Computed values

PBEsol+SOC run on SrIr₂Ge₂ in I4/mmm finished: computed band gap = 0.00 eV
QSGW run on rutile GeO₂ in P4₂/mnm, uniaxial strain ∥ [001]: +1% finished: computed band gap = 5.15 eV; vs measured: unstrained GeO2 (rutile, P42/mnm): band gap 4.6 eV (single crystal, spectroscopic ellipsometry)
HSE06 hybrid DFT run on ordered In₀.₄Ga₀.₆Sb in Imm2 finished: computed band gap = 0.41 eV; vs measured: In0.4Ga0.6Sb (alloy, F-43m): band gap 0.4 eV (polycrystal, 300 K, electrical and optical)
HSE06 hybrid DFT run on SrYCuSe3 in Cmcm finished: computed band gap = 1.95 eV
HSE06+D3 run on Bi₄Sb₂Se₃ in P-3m1, cell parameters taken from Bi₄As₂Se₃ finished: computed band gap = 0.78 eV
DFT-LDA run on CuPt-ordered Ga₀.₅Al₀.₅As in R3m, -1.5% biaxial strain parallel to (0001) finished: computed band gap = 0.87 eV
BEEF-vdW run on WNi₄ in I4/m finished: computed band gap = 0.00 eV
r²SCAN+D3(BJ) run on CsRb₂LaI₆ in R3 finished: computed band gap = 3.71 eV
r²SCAN+SOC run on PdRh₂Pt in I-4m2 finished: computed band gap = 0.00 eV
HSE06 hybrid DFT run on ordered Cd₀.₅Hg₀.₅S in P-4m2, under 8 GPa finished: computed band gap = 1.34 eV
r2SCAN meta-GGA run on LuGa2N3 in Imm2 finished: computed band gap = 2.14 eV
HSE06 hybrid DFT run on SiGe₄C in P3m1, under 4.5 GPa finished: computed band gap = 0.00 eV
optB88-vdW run on NaLaIn₂Cl₆ in R3 finished: computed band gap = 3.39 eV
DD-PBE0 run on KNa2VO4 in I-42m, at 7.5 GPa finished: computed band gap = 7.56 eV
DD-r²SCANH run on Li₂LaBiSe₄ in P2/m finished: computed band gap = 2.30 eV
HSEsol run on CaZrN₂ in R-3m, -0.5% biaxial strain parallel to (0001) finished: computed band gap = 1.31 eV
optB88-vdW+U+SOC run on MnTe in Cmc21, +2.4% biaxial strain in the (100) plane, other dimensions held finished: computed band gap = 1.99 eV; vs measured: unstrained MnTe (NiAs type, P63/mmc): band gap 1.3 eV (bulk crystal)
DFT (PBEsol) run on Rb₂LuGaCl₆ in R-3 finished: computed band gap = 3.51 eV
DD-PBE0 run on 3R-WS2 in R3m, +1.5% shear strain between [1-100] and [11-20] finished: computed band gap = 1.43 eV; vs measured: unstrained WS2 (3R, R3m): optical gap 2.07 eV
HSE06 hybrid DFT run on Mg5S2Te3 in I-4m2, +1.8% shear strain between [110] and [001] finished: computed band gap = 3.11 eV
r2SCAN meta-GGA run on Dy₂AsO₂ in I4/mmm, cell parameters taken from Sc₂AsO₂ finished: computed band gap = 0.00 eV
HSE06 hybrid DFT run on Zn5S3SeTe in R3m, +1.5% biaxial strain in the (10-10) plane finished: computed band gap = 0.96 eV
r2SCAN meta-GGA run on B5NAs4 in Imm2 finished: computed band gap = 0.56 eV
DD-RSH-CAM run on TlInMo₂O₈ in P-3m1 finished: computed band gap = 7.43 eV
DFT (PBEsol) run on Al₅N₄As in Imm2 finished: computed band gap = 0.00 eV
AM05 run on Ga4AlBN6 in R3, at 8 GPa finished: computed band gap = 3.04 eV
HISS+SOC run on Pb₃Zn₂Se₅ in R3m, cell parameters taken from Pb₃Zn₂S₅ finished: computed band gap = 0.62 eV
HSE06 hybrid DFT run on In₅NAs₄ in R3m finished: computed band gap = 0.00 eV
HSE06 hybrid DFT run on Fe₅Ga in Cmmm finished: computed band gap = 0.00 eV
r²SCAN0 run on TlSnCl₃ in R-3 finished: computed band gap = 5.01 eV
HISS run on ZrTiZnN in P2/m finished: computed band gap = 0.00 eV
HSE06 hybrid DFT run on Ca2PdSn3 in Cm finished: computed band gap = 0.00 eV